First-principles data

According to MACE-MPA-0 (machine-learned potential), ordered Ga₀.₆Al₀.₄P₀.₂Sb₀.₈ (space group R3m) (uniaxial strain ∥ [11-20]: -3.6%) has a volume of 27.6 Å^3/atom. According to HSE06 hybrid DFT, NiAgCu₆ (space group Pmm2) has a volume of 12.6 Å^3/atom. According to vdW-DF2, Si₂HCl₅ (space group P2₁/c) (under 1.5 GPa pressure) has a volume of 23.8 Å^3/atom. At the rVV10 level, Co3Al4 (space group I4/mmm) shows a volume of 12.8 Å^3/atom. According to r2SCAN+D3(BJ), NbMoSe₄ (space group R3m) (under 2 GPa pressure) has a volume of 20.3 Å^3/atom. According to HSE06 hybrid DFT, D03-ordered triiron aluminide (uniaxial strain ∥ [111]: -3.6%) (remark: doubtful: the cells may be in different spin or electronic states, so their differences needn't come from the stated change) has a volume of 12.7 Å^3/atom. Experimentally, Pt7Cu (Fm-3m) has a volume of 14.77 Å³/atom (diffraction). At the EAM (force field) level, Pt₇Cu (space group Fm-3m) shows a volume of 14.5 Å^3/atom. In the lab, PdCd (P4/mmm) shows a volume of 16.64 Å³/atom (diffraction). According to MS2, PdCd (space group Pm-3m) has a volume of 16.6 Å^3/atom.